DFT results

When GeHf2Te3 (P-3m1) is calculated with DFT-PBEsol, the near-Fermi-level density of states (DOS, window half-width ≈ 0.2 eV) is 0.708 states/eV per atom, the arithmetic mean of the Voigt and Reuss shear moduli is 21.57 GPa, the VRH Young's modulus is 57.13 GPa, the c11 is 105.0 GPa, the c12 is 18.19 GPa and the c13 is 38.44 GPa. In experiments on Si2W (I4/mmm), the highest zone-centre phonon is 450 cm⁻¹ (film, Raman scattering). When hexagonal Si2W (+1.6% [11-20] uniaxial strain) is calculated with PET-MAD-S 1.6 (machine-learned potential) (remark: without LO-TO splitting), the ω_max(Γ) is 433 1/cm. When Al4Ta (I4/m) is calculated with DFT-PBEsol, the theoretical VBM–CBM gap is 0.00 eV. When In2Al4N3P3 (Cm) is calculated with PET-MAD-S 1.6 (machine-learned potential), the bulk modulus K is 113 GPa. When AlAs3In3P (R3m) (-3% [1-100] uniaxial strain) is calculated with DFT (LDA) (remark: doubtful: the gap is so narrow that the bands may be crossed or inverted), the theoretical VBM–CBM gap is 0.10 eV. We ran DFT-PBEsol on S2SeTe2Zn5 (Cm) (remark: doubtful) and found that its mean electronic dielectric constant ε∞ is 7.736 and its polarization-averaged long-wavelength refractive index is 2.781. When As4Ga3In4Sb3 (R3m) is calculated with PET-OMat-S (machine-learned potential), the lowest zone-centre optic mode frequency (negative when imaginary) is 22.78 1/cm. We ran PBE0-1/3+SOC on Li3H2F (Immm) (remark: without LO-TO splitting) and found that its ω_max(Γ) is 1051 1/cm. We ran DFT-r2SCAN on ClF2Li (P63/mmc) and found that its formation energy per atom is -1.75 eV per atom. We ran AM05 on AgNiTe2 (R-3m) and found that its formation energy per atom is -0.09 eV per atom. As measured, unstrained MgTe (F-43m) has a band gap of 3.5 eV (quoted in the Experimental column of Table 1). When MgTe (Fm-3m) (+3% biaxial strain in the (111) plane) is calculated with DFT-HSE06, the theoretical minimum vertical band gap is 2.409 eV. When Ag4CaSr5Zn2 (C2/m) is calculated with DFT-r2SCAN (remark: without LO-TO splitting), the ω_max(Γ) is 154 1/cm.